{"formula": "orthorhombic Ni2GeSi", "sg": "Pmm2", "xc": "GGA-PBE", "bulk elastic modulus [GPa]": 151}
{"formula": "orthorhombic HInO2(100) surface", "sg": "Pmn21", "case": "9.9 Å film", "xc": "HSE06@PBE", "calculated band gap [eV]": 3.3, "experiment": "HInO2 (Pmn21): optical gap = 3.7 eV (at an unstated temperature, by diffuse reflectance, on a powder)"}
{"formula": "trigonal Pb2SSe", "sg": "P3m1", "xc": "SCAN", "remark": "doubtful: it includes the strain energy of another functional's geometry", "heat of formation [eV/atom]": -0.5}
{"formula": "Hf3S4Se2", "case": "neutral Se-on-S antisite (site 2 of 4) in a sheet, 27-atom cell", "xc": "GGA-PBEsol", "calculated width of the largest electronic gap close to E_F [eV]": 0.836, "calculated HOMO-LUMO energy gap ΔE_HL [eV]": 0.836}
{"formula": "TlGaSeTe", "case": "As substituting for Te in a sheet, 25% As", "xc": "PBE+D3(BJ)", "DOS near E_F (about ±0.4 eV) [states/eV per atom]": 0.147}
{"formula": "orthorhombic Nb2CN(100) surface", "sg": "Imm2", "case": "4.5 Å film", "xc": "PET-OMAD-S (machine-learned potential)", "E_surf [J m⁻²]": 2.8}
{"formula": "2H beta-gallium monoselenide", "case": "nanosheet, 2 layers", "xc": "PBEsol+D3(BJ)", "ionization potential [eV]": 5.5, "experiment": "GaSe (P-6m2): ionisation energy = 5.4 eV (ultraviolet photoemission in ultrahigh vacuum)"}
{"formula": "trigonal Ta2NbC3", "sg": "P-3m1", "xc": "DFT-LDA", "DOS near E_F (about ±0.4 eV) [states/eV per atom]": 0.325}
{"formula": "trigonal InGa3Al2N6", "sg": "P3m1", "case": "Ge_N (next to 3 Ga and 1 In), 1 in 18", "xc": "GGA-PBEsol", "lattice parameter along the a axis [Å]": 3.236, "c [Å]": 16.14, "mean dopant-site bond length (CN = 4) [Å]": 2.353, "relative variation of the volume per atom [%]": 4.148}
{"formula": "alpha-NaFeO2-type SrHfN2(11-20) surface", "case": "8.2 Å film", "xc": "PW91", "ionization potential [eV]": 2.0}
{"formula": "LiZn", "case": "thin (111)-oriented layer, about 11 Å thick, with Cd for the outermost Li", "xc": "LDA (VWN)", "DOS near E_F (about ±0.2 eV) [states/eV per atom]": 0.375}
{"formula": "tetragonal Ag2Cu2Al(110) surface", "sg": "I4mm", "case": "4.2 Å film", "xc": "r²SCAN", "remark": "doubtful: it includes the strain energy of another functional's geometry", "E_surf [J m⁻²]": 1.2}
{"formula": "Te", "sg": "P4/mmm", "xc": "GGA-PBE", "DOS near E_F (about ±0.4 eV) [states/eV per atom]": 0.572}
{"formula": "trigonal Pt2SSe2Te", "sg": "P3m1", "case": "nanosheet, 3 layers", "xc": "PBE+D3(BJ)", "mean nearest-neighbour (NN) spacing [Å]": 2.531, "thickness between the outermost atoms [Å]": 26.87, "average spacing between adjacent layers [Å]": 9.649}
{"formula": "rock salt tin monophosphide(001) surface", "case": "16.8 Å film", "xc": "GGA-PBE", "work function φ [eV]": 4.3}
{"formula": "Ta3Te4S2", "case": "nanosheet", "xc": "r²SCAN", "remark": "doubtful: the cell and its end members may not have kept one structure", "enthalpy of mixing from the two-dimensional end members TaS2 and TaTe2 of the same structure type [meV/atom]": 13.94}
{"formula": "orthorhombic Cs3HF2", "sg": "Immm", "case": "V_Cs× (site 2 of 2), 30-atom cell", "xc": "GGA-PBEsol", "net spin magnetization integrated over the cell [μ_B]": 0.999, "largest local magnetic moment (spin contribution) [μ_B]": 0.082}
{"formula": "β-potassium bismuth disulfide(11-20) surface", "case": "8.3 Å film", "xc": "PET-OMAD-S (machine-learned potential)", "E_surf [J m⁻²]": 0.4}
{"formula": "monoclinic In4AlGa3S3Se5", "sg": "Pm", "xc": "DFT-LDA", "hole eff. mass (directional harmonic avg.) [m_0]": 0.191, "energy relative to the composition-weighted average of In4Ga4S3Se5 and In4Al4S3Se5 in their Pm forms [meV/atom]": -0.716}
{"formula": "trigonal LiSbTe2", "sg": "P-3m1", "xc": "r2SCAN+rVV10", "hole eff. mass (directional harmonic avg.) [m_0]": 0.285}
{"formula": "rhombohedral MnTiSe3", "sg": "R3m", "case": "nanosheet, 2 layers", "xc": "rev-vdW-DF2", "remark": "not the ground state", "DOS near E_F (about ±0.2 eV) [states/eV per atom]": 0.656, "degree of spin polarisation around E_F [%]": 49.10, "largest local magnetic moment (spin contribution) [μ_B]": 3.891}
{"formula": "cubic LuIn3(111) surface", "sg": "Pm-3m", "case": "10.4 Å film", "xc": "r²SCAN", "remark": "doubtful", "DOS near E_F (about ±0.2 eV) [states/eV per atom]": 0.431}
{"formula": "NaIn3", "sg": "Fm-3m", "xc": "DFT-LDA", "heat of formation [eV/atom]": -0.1}
{"formula": "tetragonal Lu2SeS", "sg": "P4/mmm", "xc": "GGA-PBE", "DOS near E_F (about ±0.4 eV) [states/eV per atom]": 0.428, "energy relative to the composition-weighted average of LuS and LuSe in their Fm-3m forms [meV/atom]": 28.18}
{"formula": "cubic Fe (elemental iron)", "sg": "Fm-3m", "case": "(001) facet, 3.4 Å film", "xc": "GGA-PBEsol", "remark": "doubtful", "E_surf [J m⁻²]": 3.7, "experiment": "Fe (phase not stated): mean surface energy = 1.95 J/m² (crystal-vapour)"}
{"formula": "trigonal ScIn2Al3N6", "sg": "P3m1", "case": "O_i×, 36-atom cell", "xc": "GGA-PBEsol", "largest host-atom relaxation distance [Å]": 0.569}
{"formula": "4H-stannic sulfide", "sg": "P63mc", "case": "nanosheet, 3 layers", "xc": "PBE+D3(BJ)", "ionization potential [eV]": 6.7, "experiment": "SnS2 (P-3m1): ionisation energy = 6.44 eV (single crystal, 300 K, slight surface contamination, possible band bending, XPS)"}
{"formula": "tetragonal PdSi (palladium monosilicide)", "sg": "P4/nmm", "case": "(001) facet, 20.1 Å film", "xc": "MACE-MPA-0 (machine-learned potential)", "E_surf [J m⁻²]": 1.2}
{"formula": "B20 cobalt monogermanide(001) surface", "case": "4.6 Å film", "xc": "GGA-PBEsol", "E_surf [J m⁻²]": 1.6}
{"formula": "rhombohedral AgGaSbCl", "sg": "R3m", "xc": "GGA-PBE", "lattice parameter along the a axis [Å]": 4.355, "c [Å]": 21.48}
{"formula": "Sn3GeTe2S2Se4", "case": "nanosheet", "xc": "r²SCAN", "DOS near E_F (about ±0.4 eV) [states/eV per atom]": 0.197}
{"formula": "tetragonal KBa4Sb3O", "sg": "I4/mcm", "case": "Ba_i×, 36-atom cell, from the pure elements", "xc": "MACE-MPA-0 (machine-learned potential)", "energy of formation [eV]": 1.4}